DFT results

orthorhombic AlKRbF$_5$ (space group Pmmm), F-site Cl ($\mathrm{Cl_{F}}$) (2-fold site), 1-in-20 replacement by DFT (PBEsol) → theoretical widest gap near the Fermi level 5.893 eV, theoretical gap between filled and empty levels 5.893 eV
Ge3Si2 (space group I-4m2) by HSE06 hybrid DFT → theoretical widest gap near the Fermi level 1.000 eV, theoretical gap between filled and empty levels 1.000 eV; vs measured: Si0.4Ge0.6 (alloy, amorphous): optical gap = 1.41 eV (film, hydrogenated alloy)
monoclinic GeS$_2$ (space group Pc) by DFT-LDA → theoretical widest gap near the Fermi level 2.250 eV, theoretical gap between filled and empty levels 2.250 eV; vs measured: GeS2 (amorphous): optical gap = 3.2 eV (298 K, approximate)
rhombohedral InScS$_2$ (space group R-3m) by HSE06 hybrid DFT → theoretical widest gap near the Fermi level 0.854 eV, theoretical gap between filled and empty levels 0.854 eV
MgCdO2 (space group Pmmn), neutral O vacancy (next to 4 Cd and 2 Mg), 32-atom cell by HSE06 hybrid DFT → theoretical widest gap near the Fermi level 2.253 eV, theoretical gap between filled and empty levels 2.253 eV
argutite (GeO$_2$), Ge-site Te ($\mathrm{Te_{Ge}}$), 6.25% Te substitution by r2SCANh → theoretical widest gap near the Fermi level 1.915 eV, theoretical gap between filled and empty levels 1.915 eV; vs measured: undoped GeO2 (rutile, P42/mnm): band gap = 4.6 eV
trigonal Ga$_3$In$_5$Se$_5$S$_3$ (space group P3m1), neutral S-on-Ga antisite ($\mathrm{S_{Ga}}$) (site 3 of 3), supercell size: 48 atoms by HSE06+D3(BJ) → theoretical widest gap near the Fermi level 0.600 eV, theoretical gap between filled and empty levels 0.132 eV, net spin moment of the cell 1 μB, largest spin moment on one atom 0.256 μB
NaLi2AsO4 (space group Pmn21, #31), nitrogen at the oxygen position (N_O) (site 2 of 3), substituted fraction x = 1/16 by HSE06 hybrid DFT → theoretical widest gap near the Fermi level 2.867 eV, theoretical gap between filled and empty levels 2.867 eV, net spin moment of the cell 1 μB, largest spin moment on one atom 0.634 μB
rhombohedral Au$_3$Na$_2$KP$_2$ (space group R-3m), neutral P vacancy ($\mathrm{V_{P}}$), supercell size: 32 atoms by HSE06 hybrid DFT → theoretical widest gap near the Fermi level 0.780 eV, theoretical gap between filled and empty levels 0.000 eV
monoclinic AlRb$_6$Sb$_3$ (space group P2$_1$/m), neutral Sb vacancy ($\mathrm{V_{Sb}}$) (8-fold site), supercell size: 40 atoms by HSE06 hybrid DFT → theoretical widest gap near the Fermi level 0.558 eV, theoretical gap between filled and empty levels 0.392 eV, net spin moment of the cell 1 μB, largest spin moment on one atom 0.077 μB
In$_2$Sb$_4$Se$_4$Te$_5$, isolated sheet by HSE06 hybrid DFT → theoretical widest gap near the Fermi level 0.748 eV, theoretical gap between filled and empty levels 0.748 eV
monoclinic Ga$_2$MgSe$_2$Te$_2$ (space group C2), Mg-site Li ($\mathrm{Li_{Mg}}$), 1-in-5 replacement by HSE06 hybrid DFT → theoretical widest gap near the Fermi level 1.976 eV, net spin moment of the cell 1 μB, largest spin moment on one atom 0.119 μB
tetragonal SnBe$_2$SiP$_4$ (space group I-4), Si-site In ($\mathrm{In_{Si}}$), 1-in-5 replacement by DFT-LDA → theoretical widest gap near the Fermi level 0.896 eV, theoretical gap between filled and empty levels 0.000 eV
wurtz-stannite Cu$_2$MgSiS$_4$, Cu-site Ga ($\mathrm{Ga_{Cu}}$), 25% Ga substitution by vdW-DF2 → theoretical widest gap near the Fermi level 1.227 eV, theoretical gap between filled and empty levels 1.227 eV; vs measured: undoped Cu2MgSiS4 (orthorhombic, Pmn21): band gap = 3.2 eV
orthorhombic GaMg$_2$SbN$_4$ (space group Pmn2$_1$) by HSE06 hybrid DFT → theoretical widest gap near the Fermi level 2.664 eV, theoretical gap between filled and empty levels 2.664 eV
Sc5AgSe8 (space group I-4m2), Zr substituting for Sc (4-fold site), 1 in 10 by r2SCAN-L → theoretical widest gap near the Fermi level 1.319 eV, theoretical gap between filled and empty levels 0.000 eV
monoclinic SnSrGeO$_5$ (space group C2/c) by HSE06 hybrid DFT → theoretical widest gap near the Fermi level 4.349 eV, theoretical gap between filled and empty levels 4.349 eV
HgZn5S4Te2 (space group R3) by RS-DDH → theoretical widest gap near the Fermi level 1.677 eV, theoretical gap between filled and empty levels 1.677 eV
BaN3Cl (space group P21/m), neutral N-on-Cl antisite, 30-atom cell by HSE06 hybrid DFT → theoretical widest gap near the Fermi level 2.796 eV, theoretical gap between filled and empty levels 2.796 eV, net spin moment of the cell 2 μB, largest spin moment on one atom 1.797 μB
tetragonal MnCs$_3$I$_5$ (space group I4/mcm), neutral I vacancy ($\mathrm{V_{I}}$) (next to 1 Mn), supercell size: 36 atoms by HSE06 hybrid DFT → theoretical widest gap near the Fermi level 2.939 eV, net spin moment of the cell 19 μB, largest spin moment on one atom 4.599 μB
rhombohedral B$_5$N$_3$P$_2$ (space group R3m), neutral P-on-N antisite ($\mathrm{P_{N}}$) (site 1 of 3), supercell size: 40 atoms by GW (G₀W₀@HSE06) → theoretical widest gap near the Fermi level 1.085 eV, theoretical gap between filled and empty levels 1.085 eV
tetragonal In$_2$Ba$_3$O$_6$ (space group I4/mmm), In-site Tl ($\mathrm{Tl_{In}}$), 1-in-6 replacement by PBE0 → theoretical widest gap near the Fermi level 2.275 eV, theoretical gap between filled and empty levels 2.275 eV; vs measured: undoped In2Ba3O6 (tetragonal, I4/mmm): band gap = 2.8 eV (powder)
Zn8SeTe7 (space group P3m1) by r2SCAN+rVV10 → theoretical widest gap near the Fermi level 1.200 eV, theoretical gap between filled and empty levels 1.200 eV
orthorhombic LiHTe (space group Pmc2$_1$) by HSE06@PBE → theoretical widest gap near the Fermi level 2.704 eV, theoretical gap between filled and empty levels 2.704 eV